DFT results

Calculations on PtAuIn in Imma with OFR2 yield a formation energy of -0.3 eV/atom.
With HSE, we obtain for HfCoZn in Cmcm an elastic Debye temperature of 352.2 K.
Calculations on Y2Ni2Te in P-6m2 with HSEsol+SOC yield a calculated band gap of 0.0 eV.
When unstrained HfSiO4 (I41/amd) is measured, the highest zone-centre phonon is 1022 cm⁻¹ (powder, Raman spectroscopy). Calculations on hafnon (hafnium(IV) silicate) (-2% biaxial strain parallel to (110)) with SevenNet-l3i5 (machine-learned potential) (remark: without LO-TO splitting) yield a highest zone-center phonon frequency of 994 cm-1.